## lautite (CuAsS)
DFT (PBEsol) results
formation energy: -0.18 eV atom⁻¹
expt.: formation enthalpy -64.11 kJ/mol, or -0.2215 eV/atom (298 K, EMF with Cu+ solid electrolyte)

## Cs2CdHgCl6 [Fm-3m]
TPSS results
formation energy: -1.35 eV atom⁻¹

## hexagonal KRb2Ti3P3Br6 [P-62m, #189]
DFT (PBEsol) results
formation energy: -1.09 eV atom⁻¹

## monoclinic TiVGeSi3 [C2, #5]
WC results
remark: doubtful: it includes the strain energy of another functional's geometry
formation energy: -0.51 eV atom⁻¹

## orthorhombic dimolybdenum carbide
MACE-MPA-0 (machine-learned potential) results
formation energy: -0.16 eV atom⁻¹
expt.: formation enthalpy -52.3 kJ/mol (orthorhombic, 298 K)

## orthorhombic Ga2AlAs2Sb [Imm2, #44]
PBEsol+D3(BJ) results
remark: doubtful: it includes the strain energy of another functional's geometry
formation energy: -0.18 eV atom⁻¹

## tetragonal ordered Ge0.5Si0.5O2 [I41md, #109]
DFT (PBEsol) results
formation energy: -2.24 eV atom⁻¹

## Li4CdP2 [R-3m]
PET-MAD-S 1.6 (machine-learned potential) results
formation energy: -0.64 eV atom⁻¹

## rhombohedral Y2GaN3 [R3, #146]
DFT (PBEsol) results
formation energy: -1.20 eV atom⁻¹

## rutile vanadium dioxide [P42/mnm, #136]
DFT (LDA) results
remark: doubtful: it includes the strain energy of another functional's geometry
formation energy: -2.81 eV atom⁻¹
expt.: formation enthalpy -713 kJ/mol (tetragonal)

## orthorhombic WVS4 [Pmmn, #59], nanosheet, layer count 1
MACE-MPA-0 (machine-learned potential) results
remark: doubtful: it includes the strain energy of another functional's geometry
formation energy: -0.85 eV atom⁻¹

## monoclinic TiGeN2O [Cm, #8]
DFT (r2SCAN) results
remark: doubtful: it includes the strain energy of another functional's geometry
formation energy: -1.32 eV atom⁻¹

## rhombohedral InGaSbBi [R3m, #160]
PBE+D3 results
remark: doubtful: it includes the strain energy of another functional's geometry
formation energy: 0.00 eV atom⁻¹

## monoclinic Hf2TiS6 [C2/m, #12]
PET-MAD-S 1.6+D3(BJ) (machine-learned potential) results
formation energy: -1.79 eV atom⁻¹

## monoclinic ordered Hf0.5Zr0.5O2 [P21/m, #11]
DFT (LDA) results
formation energy: -3.93 eV atom⁻¹

## trigonal Hf3Zr3C4N2 [P321, #150]
optB88-vdW results
remark: doubtful: it includes the strain energy of another functional's geometry
formation energy: -1.26 eV atom⁻¹

## monoclinic LiAuI4 [P21/c, #14]
r2SCAN+D3(BJ) results
formation energy: -0.76 eV atom⁻¹

## Be4Zn6Se3STe6 [Pm]
revPBE results
remark: doubtful: it includes the strain energy of another functional's geometry
formation energy: -0.48 eV atom⁻¹

## trigonal Ca2Mg4AsBi3 [P3m1, #156]
PET-OMat-S (machine-learned potential) results
formation energy: -0.59 eV atom⁻¹

## monoclinic TiTaSi4 [C2/m, #12]
optB88-vdW results
remark: doubtful: it includes the strain energy of another functional's geometry
formation energy: -0.31 eV atom⁻¹

## rutile iridium dioxide
DFT (LDA) results
remark: doubtful: it includes the strain energy of another functional's geometry
formation energy: -1.18 eV atom⁻¹
expt.: formation enthalpy -240.2 kJ/mol

## Al2B3N5 [C2]
DFT (PBEsol) results
formation energy: -1.19 eV atom⁻¹

## trigonal NaAg2Cu3Cl6 [P31m, #157]
DFT (PBEsol) results
formation energy: -0.62 eV atom⁻¹

## orthorhombic TiPdSi2 [Pmc21, #26]
PET-OMAD-S (machine-learned potential) results
formation energy: -0.56 eV atom⁻¹